When rubidium calcium arsenide (RbCaAs) (space group P4/nmm, #129) is calculated with r²SCAN, the E_f is -1.0 eV atom⁻¹.

When K2BaPo2 (space group P-3m1, #164) is calculated with r²SCAN, the cell volume per atom is 47 A^3/atom.

When ZrNCl (space group P213) is calculated with DD-r²SCANH with spin-orbit coupling, the theoretical band-gap energy is 3.9 eV. Experiment gives ZrNCl (R-3m) a band gap of 3.0 eV.

When the Ca-Ir-Pb compound CaIrPb (space group Pnma, #62) is calculated with r²SCAN, the net spin moment is 0.0 μB per atom.

When the K-Bi compound KBi2 (space group Fd-3m, #227) is calculated with r²SCAN+rVV10, the cell volume per atom is 35 A^3/atom.

When cesium sodium aluminum fluoride (Cs2NaAl3F12) (space group R-3m, #166) is calculated with GGA-PBE, the net spin moment is 0.0 μB per atom.

When strontium magnesium zirconium oxide (Sr2MgZrO5) (space group Ima2, #46) is calculated with r²SCAN, the net spin moment is 0.0 μB per atom.

When sodium gold oxide (NaAuO2) (space group C2/m, #12) is calculated with HSE, the cell volume per atom is 14 A^3/atom.

We ran r²SCAN on titanium oxide (TiO2) (space group I4/mmm, #139) and found that its theoretical band-gap energy is 3.8 eV. In experiments on TiO2 (phase not stated), the band gap is 3.2 eV (bulk).

When aluminum sulfide (Al2S3) (space group R-3c, #167) is calculated with r²SCAN, the net spin moment is 0.0 μB per atom.

When lithium niobium hydride (Li2NbH7) (space group I4/mmm, #139) is calculated with r²SCAN, the net spin moment is 0.0 μB per atom.

We ran HSE on Te3Cl2 (space group P21/c, #14) and found that its theoretical band-gap energy is 1.4 eV. Experimentally, it has an optical gap of 1.3 eV (powder, diffuse reflectance).